r²SCAN0 predicts that Y6WS12 (space group R-3) has a calculated minimum vertical band gap of 2.261 eV. HSE06+D3(BJ) gives C$_{18}$H$_{8}$B$_{2}$N$_{4}$O$_{4}$ (space group No. 2) a mean atomic volume of 11.4 Å^3/atom. In the lab, it shows a volume of 11.64 Å³/atom (173 K, diffraction). Stillinger-Weber (force field) predicts that ordered Cd$_{0.6}$Zn$_{0.4}$S$_{0.2}$Te$_{0.8}$ (space group No. 160) (remark: without LO-TO splitting) has a top zone-centre optical mode of 363 cm⁻¹. BLYP predicts that MgZrZn (space group No. 129) (+1.5% shear strain between [100] and [001]) has a density of states within about 0.2 eV of the Fermi energy of 0.622 states/eV per atom, a strain energy per atom of 0.613 meV/atom and a shearing stress (τ) of 0.621 GPa. PET-OMAD-S (machine-learned potential) predicts that Au$_{7}$Cu$_{2}$In$_{2}$ (space group No. 71) (+1.5% biaxial strain in the (001) plane) has a strain energy per atom of 2.932 meV/atom and a ⟨σ$_{∥}$⟩ (tension positive) of 1.756 GPa. WC predicts that Nb$_{3}$C$_{4}$ (space group No. 71) has a density of states within about 0.2 eV of the Fermi energy of 0.469 states/eV per atom. GW (G0W0@r²SCAN) predicts that Ge2Bi2S5 (space group Cm) has a calculated minimum vertical band gap of 1.056 eV. HISS gives Pb$_{2}$WTiO$_{6}$ (space group No. 12) a density of states within about 0.2 eV of the Fermi energy of 0.316 states/eV per atom. GGA-PBEsol gives ScCrIr$_{6}$ (space group No. 123) a density of states within about 0.2 eV of the Fermi energy of 0.673 states/eV per atom, a G$_{H}$ of 183.6 GPa, a Young's modulus (Voigt–Reuss–Hill average) of 460.0 GPa, a c$_{11}$ of 558.6 GPa, a c$_{12}$ of 117.2 GPa and a c$_{13}$ of 240.0 GPa. GGA-PBEsol gives CeReIn5 (space group P4/mmm) a ΔH$_{f}$ of -0.07 eV atom⁻¹. v2-sregTM predicts that MgCu$_{2}$WN$_{4}$ (space group No. 121) (+1.5% uniaxial strain along [100]) has a density of states within about 0.2 eV of the Fermi energy of 0.675 states/eV per atom. GGA-PBEsol gives CaReF$_{6}$ (space group No. 166) a total magnetic moment per atom of 0.38 Bohr magnetons per atom. AM05 predicts that NaCl-type scandium monophosphide has a density of states within about 0.2 eV of the Fermi energy of 0.132 states/eV per atom. HSE06+D3(BJ) predicts that CH$_{3}$Cl (space group No. 14) has a calculated minimum vertical band gap of 6.880 eV and a reciprocal of the direction-averaged inverse hole effective mass of 2.883 mₑ. SG4 gives BaIn$_{4}$O$_{7}$ (space group No. 59) a median of the optical transition energies of 7.162 eV. HSE predicts that BaAg$_{2}$MnTe$_{4}$ (space group No. 23) has a total magnetic moment per atom of 0.42 Bohr magnetons per atom. GGA-PBEsol gives Sr$_{2}$CuSO$_{6}$ (space group No. 87) a total magnetic moment per atom of 0.10 Bohr magnetons per atom. r²SCAN+rVV10 predicts that SnGeSSe (space group P21/m) (-2% biaxial strain in the (001) plane) has a maximum distance from Ge to its first-shell neighbors of 2.567 Å and a strain along the (001) plane normal of 1.006 %. HSE predicts that BaSrPb2Te4 (space group P2/m) has a mean atomic volume of 37.7 Å^3/atom. rev-vdW-DF2 predicts that In2Ga4Te3S3 (space group Cm) (+6.75% shear strain between [010] and [001]) has a strain energy per atom of 3.683 meV/atom and a shearing stress (τ) of 0.639 GPa. r²SCAN gives YAu$_{2}$Sn$_{2}$ (space group No. 129) a lowest ω$_{opt}$(Γ) (< 0 if imaginary) of -37.31 cm⁻¹. rev-vdW-DF2 predicts that rhombohedral S (space group R-3) (-2.25% biaxial strain in the (11-20) plane, other dimensions held) has a strong optical absorption onset E$_{onset}$ at 10 μm⁻¹ of 2.573 eV, a power reflection coefficient at 589 nm of 30.06 %, a n(589 nm) of 3.425, an absorption index k at 589 nm of 0.087, a n(193 nm) of 1.738 and an absorption index k at 193 nm of 0.629. Experimentally, unstrained S (α, orthorhombic, Fddd) has a refractive index of 2.0377 (at 589 nm, orthorhombic). AM05 gives Pt$_{3}$Ni$_{2}$CuAl$_{6}$ (space group No. 65) (-0.75% biaxial strain in the (001) plane) a calculated bandgap energy of 0.00 eV. r²SCAN gives In$_{2}$AlPAs$_{2}$ (space group No. 156) a calculated bandgap energy of 0.88 eV.